Calculated properties

linear response in PBEsol run on In₃O (space group No. 164) finished: electron-phonon coupling λ = 1.15
r²SCAN's bands fitted to HSE06's (with spin-orbit coupling) run on KSnSb (space group No. 156), temperature: 600, bands: hse06, carriers: electrons, doping: 19 finished: band gap of the bands used, in HSE06 with spin-orbit coupling = 0.62 eV
HSE06, with a core hole and no reference run on La15Al15HfSnO48 (space group R3), element: O finished: mean O 1s binding energy with a core hole in HSE06 = 527.82 eV
r2SCAN meta-GGA run on ScTi₂B₄C (space group No. 166) finished: resistivity at 300 K = 12.7 μΩ cm
Boltzmann equation in r²SCAN+rVV10, with Ca's mass set to 173 run on Ca₂Pr₃As₄Br (space group No. 166), temperature: 300, mass of: Ca, mass: 173.0 (remark: without scattering by electrons) finished: lattice thermal conductivity along b at 300 K by the Boltzmann equation in r2SCAN, with one element's mass changed = 3.87 W/(m K), lattice thermal conductivity along c at 300 K by the Boltzmann equation in r2SCAN, with one element's mass changed = 1.13 W/(m K)
phonons alone in r²SCAN, at 300 K run on Zr₂B₂N (space group No. 166), spin-orbit: if heavy finished: phonon-limited resistivity at 300 K in r2SCAN, with any correction for spin-orbit coupling = 12.56 μΩ cm, mean free path of electrons at 300 K in r2SCAN, with any correction for spin-orbit coupling = 10.1 nm
HSE06 hybrid DFT run on K₂Cu₃S₂Cl (space group No. 166) finished: calculated band gap = 2.57 eV
r²SCAN+rVV10 run on SrZnO₂ (space group No. 62), (012)-oriented surface finished: surface energy = 1.30 J/m2
r2SCAN meta-GGA run on ordered ScTa₀.₁Nb₀.₉O₄ (space group No. 3) finished: formation energy = -3.37 eV/atom
Boltzmann equation in r²SCAN+rVV10 run on wurtzite CdS (space group P63mc) finished: share of the lattice thermal conductivity that is tunnelling between modes in r2SCAN with dispersion forces at 300 K = 0.00 %, ratio of the best direction's lattice thermal conductivity to the worst's at 300 K by the Boltzmann equation in r2SCAN = 1.08, lattice thermal conductivity in its worst direction at 300 K by the Boltzmann equation in r2SCAN = 10.42 W/(m K), mean width of the phonons, as a share of their frequency, in r2SCAN with dispersion forces at 300 K = 0.9 %, mean lattice thermal conductivity at 300 K by the Boltzmann equation in r2SCAN = 10.70 W/(m K) [experimental value: thermal conductivity = 20 W/(m K) (283 K, handbook value)]
r2SCAN meta-GGA run on RhIr₂Sn₃ (space group No. 194) finished: magnetic moment = 0.00 μB/atom
r2SCAN meta-GGA run on ZnGa₃Al₂As₆ (space group No. 157) finished: shear modulus = 32 GPa, Young's modulus = 82 GPa
r2SCAN meta-GGA run on KBa2SrTi2Ta2O12 (space group P63/mmc) finished: bulk modulus = 162 GPa
Boltzmann equation in PET-MAD, on a structure that the potential relaxed and DFT didn't run on Cu₂MgHfO₄ (space group No. 10), temperature: 300 finished: share of the lattice thermal conductivity that is tunnelling between modes at 300 K by the Boltzmann equation in a learned potential = 2.73 %, share of the heat-carrying phonons' scattering that is by four-phonon collisions at 300 K by the Boltzmann equation in a learned potential = 14.6 %, free path beyond which half of the heat is carried at 300 K by the Boltzmann equation in a learned potential = 33.6 nm, lattice thermal conductivity along a at 300 K by the Boltzmann equation in a learned potential = 5.63 W/(m K), lattice thermal conductivity along b at 300 K by the Boltzmann equation in a learned potential = 8.27 W/(m K), lattice thermal conductivity along c at 300 K by the Boltzmann equation in a learned potential = 11.24 W/(m K)
strained cells' stresses (r²SCAN+D4) run on HfI₂ (space group No. 194), temperature: 600, bands: hse06, carriers: electrons, doping: 19 finished: longitudinal modulus, as AMSET was given it = 53 GPa
r2SCAN meta-GGA run on ScNb₂B₆ (space group No. 191) finished: volume = 9.4 Å³/atom
r²SCAN+rVV10 run on Ir₂Si₃S₃ (space group No. 148) finished: formation energy = -0.73 eV/atom
r²SCAN+rVV10 run on ordered TlIn₀.₅Ga₀.₅Te₂ (space group No. 121) finished: volume = 31.8 Å³/atom
a fit to the RPA's screening (on r²SCAN's bands) run on BiGaO₃ (space group No. 161) finished: inverse range of the screening = 1.42 Å⁻¹
r²SCAN+rVV10 run on ordered Zr₀.₇₅Ti₀.₂₅O₂ (space group No. 14) finished: calculated band gap = 3.05 eV
r2SCAN meta-GGA run on Ra2SiO4 (space group P-3m1) finished: density = 7.04 g/cm³, energy above competing phases = 95 meV/atom, cohesive energy = 5.78 eV/atom
r2SCAN meta-GGA run on NdThSbS (space group No. 160) (remark: 4f levels left out) finished: calculated band gap = 0.00 eV
G₀W₀@r²SCAN (with r²SCAN's spin-orbit coupling added) run on γ-TaON finished: calculated least direct gap by G0W0 with spin-orbit coupling = 3.69 eV, calculated excess of the least direct gap over the band gap by G0W0 with spin-orbit coupling = 0.20 eV
HSE06 hybrid DFT run on NaLuMg6S8 (space group R3m) finished: calculated band gap = 3.79 eV
the bands' velocities (r²SCAN, with PBEsol's spin-orbit correction) run on tetragonal PdBi₂, spin-orbit: if heavy finished: plasma energy in r2SCAN, with any correction for spin-orbit coupling = 4.82 eV
r²SCAN+U run on Tl2V3O7 (space group P31c) finished: bulk modulus = 55 GPa
r2SCAN meta-GGA run on CoAl₅Te₃O₁₈ (space group No. 35), (110)-oriented surface, spin-paired calculation (remark: may be polar) finished: surface energy = 1.81 J/m2
r2SCAN meta-GGA run on Rb2KAg9Au6 (space group P6/mmm) finished: formation energy = -0.12 eV/atom
r2SCAN meta-GGA run on MnGeO₄ (space group No. 65), temperature: 300, grain: 20 (remark: without scattering by spins) finished: lattice thermal conductivity in its best direction at 300 K by the Boltzmann equation in r2SCAN = 65.57 W/(m K), mean lattice thermal conductivity with one isotope of each element at 300 K by the Boltzmann equation in r2SCAN = 46.93 W/(m K), lattice thermal conductivity along a at 300 K by the Boltzmann equation in r2SCAN = 39.46 W/(m K), lattice thermal conductivity along b at 300 K by the Boltzmann equation in r2SCAN = 31.13 W/(m K), lattice thermal conductivity along c at 300 K by the Boltzmann equation in r2SCAN = 65.57 W/(m K)
strained cells' levels (r²SCAN, without spin-orbit coupling) run on BiInTe (space group No. 62), temperature: 600, bands: hse06, carriers: electrons, doping: 19 finished: electrons' deformation potential = 3.3 eV
HSEsol run on ZnAl3As3S (space group Pmn21) finished: static dielectric constant = 10.1
r²SCAN+rVV10 run on CuZn (space group No. 187) finished: volume = 12.3 Å³/atom [experimental value: CuZn (Pm-3m): volume = 12.77 Å³/atom (diffraction)]